Simulation summary

LaIrSbO₆ (P-31c, #163) by PBEsol+SOC -> net moment 0.0 μB per atom
Co₅Al₄Sn (P4/mmm, #123) by PET-OMat-S (machine-learned potential) -> energy of formation -0.4 eV per atom
elpasolite cesium silver bismuth chloride, (001)-plane biaxial strain: -0.75% by hybrid DFT (HSE06) -> volume 32 Å³ per atom [observed: unstrained Cs2AgBiCl6 (Fm-3m): volume 31.43 Å³/atom (293 K, diffraction)]
C₁₀H₆Se₂ (P-1, #2) by rVV10 -> volume 12 Å³ per atom [observed: volume 12.25 Å³/atom (298 K, diffraction)]
CoPtNi2Cu4 (I4mm) by DFT (PBEsol) (remark: without LO-TO splitting) -> top optical phonon 274 cm⁻¹
Ag₂CdSnSe₃Te (Amm2, #38) by PET-OMat-S (machine-learned potential) -> transverse speed of sound in a polycrystal 1.438 km/s, elastic Debye temperature 154.4 K
Fe4Co6Pd5Pt (P-1) by EAM (force field) (remark: without LO-TO splitting) -> top optical phonon 285 cm⁻¹
carbonyl sulfide (R3m, #160), at 2 gigapascals by HSE06+D3 -> change in volume -19.36 %
Sc₂InS (R-3m, #166), -3% axial strain in the [1-100] direction by DFT (r2SCAN) -> mean transverse strain 0.847 %
Au₅AsS₄ (P-1, #2) by PET-MAD-S 1.6 (machine-learned potential) -> volume 21 Å³ per atom
Ti₆O (P-31m, #162), (11-20)-plane biaxial strain: -3.6% by DFT (PBEsol) -> density of states within about 0.2 eV of the Fermi level 0.823 states/eV per atom, energy relative to the unstrained cell 31.24 meV/atom, mean in-plane stress, positive in tension -9.571 GPa
ordered W₀.₂₅Mo₀.₇₅N (C2/m, #12), +2% axial strain in the [001] direction by r²SCAN+rVV10 -> density of states within about 0.2 eV of the Fermi level 0.403 states/eV per atom